First-principles data

[GGA-PBEsol] La3FeAl2O9 (P4/mmm), -3.6% biaxial strain in the (001) plane: magnetic moment = 0.2 μB/atom
[GGA-PBE] PdFe (Pm-3m, #221), on the lattice of CoFe: magnetic moment = 1.6 μB/atom [measured: unstrained PdFe (alloy, Fm-3m): saturation moment per atom = 1.685 μB (magnetic induction)]